DFT results

At the evGW0@PBEsol level, HfS₅SeSn₂ (Cm) (uniaxial strain ∥ [001]: -4.5%) shows a calculated minimum direct band gap of 1.732 eV.
According to DD-RSH-CAM, zinc silicate-III (Pnma) has a calculated minimum direct band gap of 7.089 eV. As measured, Zn2SiO4 (willemite, R-3) has a band gap of 5.4 eV.
According to rSCAN, CsKLi2S2 (P4mm) (on the lattice of CsKLi2Se2) has a calculated minimum direct band gap of 2.739 eV.
At the HSE12 level, KLi₂Sb (R3̄m) shows a calculated minimum direct band gap of 1.375 eV and a direction-averaged hole mass m_h (harmonic mean) of 0.311 m_e.
According to r2SCAN+D3(BJ)-ATM, TiO2-II (Pbcn) has a calculated minimum direct band gap of 3.100 eV. As measured, TiO2 (anatase, I41/amd) has a smallest direct gap of 3.5 eV.
At the HSE06 level, AgNaRb₂Te₄Ti (C222) shows a calculated minimum direct band gap of 1.717 eV.
According to HSE06, AlLuN₄Sc₂ (R3m) has a calculated minimum direct band gap of 2.496 eV.
At the HSE06 level, ordered Cd₀.₅Hg₀.₅C₂N₂Se₁.₅S₀.₅ (P1) shows a calculated minimum direct band gap of 3.519 eV.
At the HSE06 level, AsMg₄P₂Rb (P4/mmm) (uniaxial strain ∥ [100]: +2.4%) shows a calculated minimum direct band gap of 2.084 eV, an energy relative to the unstrained structure of 3.833 meV/atom and a uniaxial tensile stress (negative in compression) of 2.017 GPa.
According to B1WC, CuScO₂ (copper scandium oxide) (Pna2₁) has a calculated minimum direct band gap of 2.640 eV. In the lab, CuScO2 (3-layer polytype, R-3m) shows an optical gap of 3.88 eV (powder, UV-vis absorption spectra).
At the r2SCAN+D4+SOC level, O₁₂Se₃Te (P2) (sheared by +1.5% between the [001] and [010] axes) shows a calculated minimum direct band gap of 1.640 eV.
According to HSE06, ordered In₀.₂Ga₀.₈P₀.₆As₀.₄ (R3m) (uniaxial strain ∥ [112̄0]: +1.5%) has a calculated minimum direct band gap of 1.490 eV, an energy relative to the unstrained structure of 1.887 meV/atom and a uniaxial tensile stress (negative in compression) of 1.785 GPa.
According to HSE06, AgLi₂PS₄ (I4̄2m) has a calculated minimum direct band gap of 3.788 eV and a direction-averaged hole mass m_h (harmonic mean) of 1.015 m_e.
At the PBEsol level, Ba₄BrHN₂ (R3̄m) (-1.5% isotropic strain within the (0001) plane) shows a calculated minimum direct band gap of 1.047 eV.
According to DSH, ordered Ba₀.₅Sr₀.₅MoO₄ (Pm) (+1.6% isotropic strain within the (100) plane) has a calculated minimum direct band gap of 7.596 eV. In experiments on Ba0.5Sr0.5MoO4 (alloy, I41/a), the band gap is 4.71 eV (nanostructure, UV-visible absorption).
At the HSE06 level, GePRb (R3m) shows a calculated minimum direct band gap of 1.377 eV.
According to TASK, ordered AlP₀.₂₅As₀.₂₅Sb₀.₅ (P3m1) has a calculated minimum direct band gap of 1.566 eV.
At the LDA level, ordered Na₀.₅Li₀.₅SnCl₃ (R3) shows a calculated minimum direct band gap of 3.182 eV.
At the revTPSS level, Cl₆Cs₂KRh (Fm3̄m) shows a calculated minimum direct band gap of 1.890 eV.
According to GW (G0W0@HSE06), cubic double perovskite Ba₂O₆ScTa has a calculated minimum direct band gap of 5.258 eV. When it is measured, the band gap is 4.66 eV (powder, diffuse reflectance).
According to HSE06, BeCaHSb (P3m1) has a calculated minimum direct band gap of 2.507 eV.
At the r2SCAN+rVV10 level, Ca2Pb3O8 (C2/m) (at 10 GPa) shows a calculated minimum direct band gap of 2.106 eV.
At the r2SCAN+rVV10 level, Ca₃GeS₈Sr₃ (R3̄m) shows a calculated minimum direct band gap of 0.852 eV.
At the DD-RSH-CAM level, CaAl2Ge2O8 (P-3) (on the lattice of SrAl2Ge2O8) shows a calculated minimum direct band gap of 8.203 eV.